r²SCAN predicts that ordered GeS0.25Se0.5Te0.25 (space group No. 6) (under biaxial strain of -1% in the (001) plane) has a calculated minimum direct band gap of 0.791 eV.
Measurements on InSb (F-43m) find a Knoop hardness of 2.2 GPa, a longitudinal speed of sound of 3.66 km/s (298 K), a transverse speed of sound of 1.91 km/s (293 K) and a Debye temperature of 200 K (zincblende, 0 K). r²SCAN gives zinc-blende indium antimonide an empirically estimated Vickers hardness of 3.408 GPa, a polycrystalline longitudinal sound velocity of 3.635 km s⁻¹, a transverse acoustic velocity vT in polycrystalline form of 2.013 km s⁻¹ and a ΘD (elastic) of 203.6 K.
BLYP gives a 2D form of ordered ZrSSe0.5Te0.5 a CBM depth below vacuum of 4.7 eV.
HSEsol predicts that SnSSe (space group No. 164) has a calculated minimum direct band gap of 1.593 eV.
PET-MAD-S 1.6 (machine-learned potential) predicts that BaY2Zr (space group No. 187) has a bulk modulus of 30 GPa.
PBE+U predicts that Ba2MnSO6 (space group No. 225) has a formation energy of -2.3 eV atom⁻¹.
rev-vdW-DF2 predicts that Ge2SbAlSe5 (space group P3m1) (+0.8% biaxial strain in the (0001) plane) has a lattice parameter a of 3.941 Å, a unit cell dimension c of 15.77 Å, a density ρ of 5.391 g cm⁻³, a ⟨dNN⟩ of 2.721 Å, a smallest first-neighbour distance of germanium of 2.754 Å and a maximum first-shell Ge–neighbour separation r_max of 2.868 Å.
PBEsol predicts that Si2CGe (space group P3m1) (+1% biaxial strain in the (0001) plane, other dimensions held) has a ⟨dNN⟩ of 2.060 Å, a smallest first-neighbour distance of carbon of 1.898 Å and a maximum first-shell C–neighbour separation r_max of 2.045 Å.
PBE gives Mg2Mn2N (space group No. 123) (+0.5% uniaxial deformation along [100]) (remark: not the ground state) a cell volume per atom of 14 Å^3/atom.
rVV10 predicts that Ge3S4Se2 (space group No. 164) (remark: without LO-TO splitting) has an ω_max(Γ) of 359 1/cm.
r²SCAN predicts that TaTiCo6 (space group P-6m2) (on the lattice of TaVCo6) has a calculated E_gap of 0.0 eV.
PBE+D3(BJ) predicts that ordered In0.875Ga0.125Te0.125Se0.875 (space group No. 156) (+3.6% [11-20]/[0001] shear strain) (remark: doubtful: the gap is so narrow that the bands may be crossed or inverted) has a calculated E_gap of 0.1 eV.
revPBE gives PdAgSn8 (space group No. 21) (remark: without LO-TO splitting) an ω_max(Γ) of 141 1/cm.
LDA gives GaAlNAs (space group No. 156) (+3% [0001]/[1-100] shear strain) a mean density of states in a window of roughly ±0.2 eV centred on EF of 0.137 states/eV per atom, a strain energy Es of 1.875 meV atom⁻¹ and a shear stress of 1.224 GPa.
r2SCAN+rVV10 predicts that VWS3Se (space group No. 156) (in the unit cell of TaWS3Se) has a mean density of states in a window of roughly ±0.2 eV centred on EF of 0.180 states/eV per atom, a spin polarization near EF of -28.93 % and a maximum local spin moment of 1.076 μ_B.
Experimentally, unstrained TiO2 (rutile, P42/mnm) has a band gap of 3.03 eV. TPSS gives rutile titanium dioxide (under biaxial strain of +1.5% in the (100) plane) a calculated E_gap of 1.9 eV.
HSE06@PBE gives ordered Ge1.5Si1.5N4 (space group No. 146) (under biaxial strain of -2.4% in the (0001) plane) a calculated E_gap of 4.7 eV.
PBEsol gives Ni3Si (trinickel silicide) (space group No. 221) ((001) biaxial strain, ε∥ = +2%, ε⊥ = 0) an average Fermi velocity of 1.635 10⁵ m/s, a strain energy Es of 12.62 meV atom⁻¹ and a direction-averaged in-plane stress σip (positive for tension) of 9.551 GPa.
SCAN predicts that TaMo2N3 (space group No. 164) (P = 6 GPa) has a mean density of states in a window of roughly ±0.2 eV centred on EF of 0.539 states/eV per atom.
PBE predicts that MoSSe (space group No. 186) has a mh* (harmonic average over directions) of 0.788 m_0.
PBE gives Au2Cu2InSn (space group No. 107) a mean density of states in a window of roughly ±0.2 eV centred on EF of 0.307 states/eV per atom.
rigid-ion Morse (force field) gives alpha-lithium oxide ((111) biaxial strain, ε∥ = +1.6%, ε⊥ = 0) a strain energy Es of 3.666 meV atom⁻¹ and a direction-averaged in-plane stress σip (positive for tension) of 4.266 GPa.
PBEsol predicts that Hf3Si3N8 (space group No. 146) has a cell volume per atom of 11 Å^3/atom.
PBE gives Mn4AuZn3 (space group P4/mmm) (+1% uniaxial strain along [100], other dimensions held) a mean density of states in a window of roughly ±0.2 eV centred on EF of 0.618 states/eV per atom, a spin polarization near EF of -35.15 %, a maximum local spin moment of 3.651 μ_B, a strain energy Es of 0.157 meV atom⁻¹ and a uniaxial stress (tension positive) of 1.057 GPa.